Calculated properties

Li5Mg2Cd3P5 [I-4m2]
functional: r²SCAN
magnetic moment: 0.0 μB/atom

Cu2AgCsSe2 [C2/m, No. 12]
functional: GGA-PBE
magnetic moment: 0.0 μB/atom

iridium disulphide [Pbcn, No. 60]
functional: r²SCAN
magnetic moment: 0.0 μB/atom

rutile titanium(IV) oxide
functional: r²SCAN+U
magnetic moment: 0.0 μB/atom

gadolinium trihydroxide [Cmc21, No. 36]
functional: r²SCAN+rVV10
magnetic moment: 0.0 μB/atom
lab value: Gd(OH)3 (P63/m): saturation moment per atom = 0.9986 μB (powder, in a saturating field, 2 K, SQUID magnetisation)

ReNF [Pnma, No. 62]
functional: r²SCAN
magnetic moment: 0.0 μB/atom

triiodoborane [P63/m, No. 176]
functional: r²SCAN
magnetic moment: 0.0 μB/atom

Mn2Bi2Se5 [R-3m, No. 166]
functional: r²SCAN
magnetic moment: 0.0 μB/atom

AlMgLiF6 [P321, No. 150]
functional: r²SCAN
magnetic moment: 0.0 μB/atom

L21 Fe2MnP
functional: GGA-PBE
magnetic moment: 1.0 μB/atom

KTa2O4F3 [I4/mmm]
functional: r²SCAN+rVV10
magnetic moment: 0.0 μB/atom

NiRhZnGa [F-43m]
functional: r²SCAN
magnetic moment: 0.0 μB/atom